Computed values

| Formula | Space group | System | Functional | Remark | Result | experiment |
|---|---|---|---|---|---|---|
| Y₇LuC₃N | R3m, No. 160 | - | HSE06 | - | density of states within about 0.4 eV of the Fermi level 0.472 states/eV per atom | - |
| CuGa₂S₄ | P-3m1, No. 164 | - | rVV10 | - | volume 20.4 Å³ per atom | - |
| V2GaO6 | C2/m | - | optB88-vdW | - | net magnetic moment 0.11 μB per atom | - |
| BaFeCoP₂ | F222, No. 22 | - | HSE06 | doubtful: it includes the strain energy of another functional's geometry | energy relative to the I-4m2 order 1.708 meV/atom | - |
| PtIn₂GeO₆ | R3, No. 146 | - | r2SCAN | - | lattice constant a 5.379 Å; lattice constant c 14.21 Å; density 8.298 g/cm³; mean distance to the nearest neighbour 2.000 Å; shortest distance from Ge to its first shell of neighbours 1.905 Å; longest distance from Ge to its first shell of neighbours 1.978 Å | - |
| Hf₄Fe₃Ir | P4/mmm, No. 123 | - | PBEsol | - | bulk modulus 192 GPa | - |
| molybdenum disulphide | P6₃mc, No. 186 | - | LDA | - | volume 16.3 Å³ per atom | MoS2 (R3m): volume = 17.68 Å³/atom (diffraction) |
| C₁₈H₁₀Cl₂O₂S₂ | P-1, No. 2 | -0.75% [100] uniaxial strain | r2SCAN+D3(BJ) | doubtful | mean electron effective mass 5.91 electron masses | - |
| kyanite (Al₂SiO₅) | - | +1.5% [010] uniaxial strain | PET-OMat-S (machine-learned potential) | - | energy relative to the unstrained cell 1.969 meV/atom; uniaxial stress, positive in tension 4.392 GPa | - |
| PbZrN₂ | I-42d, No. 122 | - | PBEsol | without LO-TO splitting | highest zone-center phonon frequency 758 cm⁻¹ | - |
| URe₂ | Fd-3m, No. 227 | - | r2SCAN | doubtful | formation energy 0.05 eV per atom | - |
| Zr₃Ni₄Ge₂Si₂ | Immm, No. 71 | - | BLYP | doubtful: it includes the strain energy of another functional's geometry | formation energy -0.65 eV per atom | - |
| SrTiPb₂O₆ | F-43m, No. 216 | - | EV93 | - | computed band gap 2.13 eV | - |
| CeNi | Cmcm, No. 63 | +1% [010] uniaxial strain | r2SCAN+rVV10 | - | density of states within about 0.2 eV of the Fermi level 2.070 states/eV per atom; mean Fermi velocity 1.607 10⁵ m/s | - |
| Tl2InBr4Cl | I4mm | - | HSE06 | doubtful: it relaxed to a cell whose proportions differ from the given one's by over 8% | computed smallest direct gap 3.968 eV | - |
| zinc oxide | P3m1, No. 156 | - | LDA (VWN) | - | computed band gap 0.67 eV | ZnO (phase not stated): band gap = 3.2 eV (probably optical gap) |
| C₁₂Cl₈AuN₅O₃ | C2, No. 5 | - | rVV10 | doubtful | mean electron effective mass 2.36 electron masses | - |
| TaPt₄S₇Se₃ | P3m1, No. 156 | sheared by +6.75% between the [1-100] and [0001] axes | HSE06+D3(BJ) | - | computed band gap 0.00 eV | - |
| Ta₂WVTe₈ | P3m1, No. 156 | +1.6% (0001) biaxial strain | r2SCAN+rVV10 | doubtful: the cells may be in different spin or electronic states, so their differences needn't come from the stated change | net magnetic moment 0.09 μB per atom | - |
| NbPt₄Se₈Te₂ | P3m1, No. 156 | +2.4% (0001) biaxial strain | r2SCAN+D3(BJ) | - | strain normal to the (0001) plane -4.380 % | - |
| SnGe3Se2Te2 | R3m | -0.75% uniaxial strain along [1-100] | r2SCAN+rVV10 | - | volume 26.1 Å³ per atom | - |
| MnFeCu2Te4 | P-42m | - | HSE06 | - | computed band gap 0.00 eV | - |
| antimony triselenide | P-3m1, No. 164 | - | PBEsol+D3(BJ) | - | shear modulus (Hill average) 23.47 GPa; Young's modulus (Hill average) 61.70 GPa; elastic constant C11 89.33 GPa; elastic constant C12 39.04 GPa; elastic constant C13 39.82 GPa; elastic constant C33 83.01 GPa | - |
| Mn₂CrGeS₆ | R3, No. 146 | - | PBEsol+DMFT | - | largest lasting moment of a d shell in the paramagnet 3.780 μB; largest instantaneous moment of a d shell 3.931 μB | - |
| Rb₃SbF₆ | R3, No. 146 | - | PBEsol | doubtful | hole mass (harmonic mean over directions) 5.887 m_e | - |
| La2CoPtGa4Al8 | I4/mmm | - | PET-OMat-S (machine-learned potential) | - | lowest optical phonon at the zone centre (negative if imaginary) 41.41 cm⁻¹ | - |
| Sc₈AsP₅S₂ | Immm, No. 71 | - | PBEsol | - | volume 18.0 Å³ per atom | - |
| FePtNi₁₄ | Amm2, No. 38 | - | r2SCAN | - | volume 11.0 Å³ per atom | - |
| In₄Al₃Sb₇ | R3m, No. 160 | R3m ordering, 29% unlike pairs | HSE06 | - | lattice constant a 4.513 Å; lattice constant c 77.42 Å; density 5.079 g/cm³; mean distance to the nearest neighbour 2.732 Å | - |
| rutile MoO2 | P42/mnm | -0.75% biaxial strain in the (110) plane | r2SCAN | - | volume 11.3 Å³ per atom | unstrained MoO2 (P42/mnm): volume = 11.02 Å³/atom (diffraction) |
| CsYMnCl₆ | P-31m, No. 162 | - | r2SCAN | - | volume 31.2 Å³ per atom | - |
| Sn₂Ge₁₃Si | P3m1, No. 156 | - | PET-OMat-S (machine-learned potential) | - | formation energy 0.04 eV per atom | - |